Computed values

When NiTiO3 (R-3) is measured, the saturation moment per atom is 0.446 μB (in a saturating field, 1.5 K, pulsed-field magnetisation).
Task: estimate the r2SCAN+rVV10 result for NiTiO₃ [R3c, rhombohedral].
Answer: magnetic moment 0.00 μ_B/atom

Q: What does r2SCAN+rVV10 give for TaSiICl₇ [Pm, monoclinic]?
A: The magnetic moment is 0.00 μ_B/atom.

Task: estimate the r2SCAN result for Ba2CrS4 [Cmcm].
Answer: magnetic moment 0.29 μ_B/atom

Task: estimate the r2SCAN result for KIrCd₃ [Pm3̄m, cubic].
Answer: magnetic moment 0.00 μ_B/atom

Task: estimate the HSE06 result for LaB₃O₆ [Cc, monoclinic].
Answer: magnetic moment 0.00 μ_B/atom

Q: What does r2SCAN give for K3TmO3 [C2/m] (remark: 4f moments left out)?
A: The magnetic moment is 0.00 μ_B/atom.

Task: estimate the r2SCAN+rVV10 result for CsBa₂Cl₅ [I4/mcm, tetragonal].
Answer: magnetic moment 0.00 μ_B/atom

Q: What does r2SCAN+U give for NaLiMn₂O₅ [P1̄, triclinic] (remark: the magnetic order is undecided)?
A: The magnetic moment is 0.67 μ_B/atom.